Simulation summary

lithium iodide (LiI) (P63/mmc, hexagonal); r2SCAN+rVV10; volume per atom: 26.4 Å3/atom [observed: LiI (Fm-3m): volume 27.00 Å³/atom (diffraction)]
LiPb2O2Br (Cm, monoclinic); r2SCAN+rVV10; calculated density: 6.93 g cm⁻³; ΔE vs. competing phases: 24 meV per atom; cohesive energy: 3.93 eV/atom
La3Pt2Sn3 (P-6, hexagonal); r2SCAN; volume per atom: 26.6 Å3/atom
Sr4Ni3O9 (Imm2, orthorhombic); r2SCAN+U; calculated density: 5.52 g cm⁻³
K2P4O11 (Pba2); r2SCAN; calculated density: 2.40 g cm⁻³; ΔE vs. competing phases: 12 meV per atom
LiBaI3 (Cmcm); r2SCAN; enthalpy of formation: -1.80 eV/atom
CaBiMn2O6 (P21/m, monoclinic); r2SCAN; site magnetic moment (max.): 3.01 μ_B; saturation magnetic polarisation J_s: 0.74 T; abs((N_↑ − N_↓)/(N_↑ + N_↓)) at E_F: 100 %; ferromagnetic stabilization energy relative to the lowest competing magnetic order: 21 meV per magnetic atom
Ba2Be2SbAs3 (Imm2, orthorhombic); PBE; enthalpy of formation: -0.64 eV/atom
KMnO2 (Pmc21, orthorhombic); r2SCAN+U+rVV10; ferromagnetic stabilization energy relative to the lowest competing magnetic order: -49 meV per magnetic atom
Hg3TeI4 (R3c, rhombohedral); r2SCAN; calculated density: 5.71 g cm⁻³; ΔE vs. competing phases: 77 meV per atom; cohesive energy: 1.35 eV/atom [observed: Hg3TeI4 (cubic, F-43m): density 7.03 g/cm³ (experimental; cell contents Hg2.48Te0.8I3.20)]
Cs2HgPt2Se4 (Fmmm); HSEsol; theoretical minimum direct band gap: 1.52 eV; calculated density: 7.04 g cm⁻³; ΔE vs. competing phases: 94 meV per atom
lithium zinc orthosilicate (Li2ZnSiO4) (Pc, monoclinic); PBE; calculated density: 3.37 g cm⁻³; cohesive energy: 4.96 eV/atom